First-principles data

2H-SiC (P63mc) by PBE+D3(BJ) -> volume 10.2 Å³ per atom [experiment: volume = 10.34 Å³/atom (diffraction)]
SnGeSi(010) surface (Cm), 8.4 Å film, hydrogen-capped by DFT (PBE) -> distance between the film's outermost nuclei other than H 6.425 Å, shortest distance between two atoms other than H 2.410 Å
body-centered cubic wolfram(111) surface, 4.6 Å film by DFT (PBE) (remark: doubtful) -> density of states within about 0.2 eV of the Fermi level 0.615 states/eV per atom
FeB-type hafnium monosilicide(100) surface, 10.3 Å film by r²SCAN+rVV10 -> density of states within about 0.2 eV of the Fermi level 0.457 states/eV per atom